DFT-r2SCAN predicts that ScNiAl (Pnma) has a volume of 15.8 Å³/atom.
HSEsol predicts that K2NaRhCl6 (P-3m1, trigonal) has a volume of 27.3 Å³/atom.
DFT-r2SCAN predicts that Ra2MnReO6 (P-6m2) has a volume of 13.9 Å³/atom.
r²SCAN+rVV10 gives MgZnS2 (R-3m) a volume of 16.8 Å³/atom.
DFT-PBE predicts that Cs4Pd2Sn9 (I4mm, tetragonal) has a volume of 42.2 Å³/atom.
DFT-r2SCAN predicts that AgMn2FeSe4 (I-42m, tetragonal) has a volume of 24.4 Å³/atom.
r²SCAN+D4 predicts that (C2N2)(Cl2) (R-3m, rhombohedral) has a volume of 19.4 Å³/atom. When (C2N2)(Cl2) (Pmmn) is measured, the volume is 21.63 Å³/atom (diffraction).
r²SCAN+U predicts that Cr2Ti3Nb2O13 (P2/m, monoclinic) has a volume of 11.9 Å³/atom.
DFT-PBE gives Ba3CaMg2Ge3 (P21/m, monoclinic) a volume of 30.8 Å³/atom.
DFT-PBE predicts that CsCl-type MoAl has a volume of 15.3 Å³/atom.
DFT-r2SCAN gives Lu3Co4Al5 (Pm, monoclinic) a volume of 15.8 Å³/atom.
r²SCANh gives Cs2ZnSiO4 (I-4, tetragonal) a volume of 17.0 Å³/atom.
r²SCAN+rVV10 gives MnSeO4 (Cmcm) a volume of 12.8 Å³/atom. When MnSeO4 (Pnma) is measured, the volume is 13.39 Å³/atom (diffraction).
r²SCAN+D4 predicts that HfMoO4(TeO3) (P1, triclinic) has a volume of 16.8 Å³/atom.
DFT-PBE predicts that K2NiF6 (Fm-3m) has a volume of 15.9 Å³/atom.
DFT-r2SCAN gives CaMn7O12 (Im-3) a volume of 10.0 Å³/atom. Measurements on CaMn7O12 (R-3) find a volume of 10.01 Å³/atom (250 K, diffraction).
DFT-PBE predicts that La2Ni4Zn3 (R-3m) has a volume of 16.8 Å³/atom.
DFT-r2SCAN predicts that LiRuSe2 (Cm, monoclinic) (spin-paired calculation) has a volume of 19.5 Å³/atom.
r²SCAN+U gives FeV2SbO8 (P1, triclinic) a volume of 10.4 Å³/atom.
DFT-PBE gives PuPd3B2 (P6/mmm, hexagonal) a volume of 14.2 Å³/atom.
DFT-r2SCAN predicts that LuRhAs (P-62m, hexagonal) has a volume of 17.5 Å³/atom.
r²SCAN+rVV10 gives GdMgPtPb (F-43m) a volume of 21.5 Å³/atom.
DFT-PBE predicts that Ti2Ta3WOs4 (Cmmm, orthorhombic) has a volume of 15.8 Å³/atom.
r²SCAN+rVV10 predicts that Na6PdI8 (I4/mmm) has a volume of 33.3 Å³/atom.
r²SCAN+rVV10 predicts that BiAu3I6 (P312) has a volume of 37.0 Å³/atom.
DFT-HSE06 predicts that LaLuO2F2 (P2/c, monoclinic) has a volume of 15.1 Å³/atom.
DFT-r2SCAN predicts that Ba12Ni2Sn3 (I4/mmm, tetragonal) has a volume of 42.5 Å³/atom.
DFT-r2SCAN gives Ba2CaLu2O6 (I4/mmm, tetragonal) a volume of 16.6 Å³/atom.
DFT-HSE06 predicts that Ba3AsN (P63/m, hexagonal) has a volume of 31.0 Å³/atom.
DFT-PBE predicts that NaIn2AlF6 (Fm-3m) has a volume of 15.1 Å³/atom.
DFT-r2SCAN predicts that K2LiFe3Se4 (C2/c, monoclinic) has a volume of 22.3 Å³/atom.
DFT-r2SCAN predicts that NiPd2Be3 (P4/mmm) has a volume of 10.3 Å³/atom.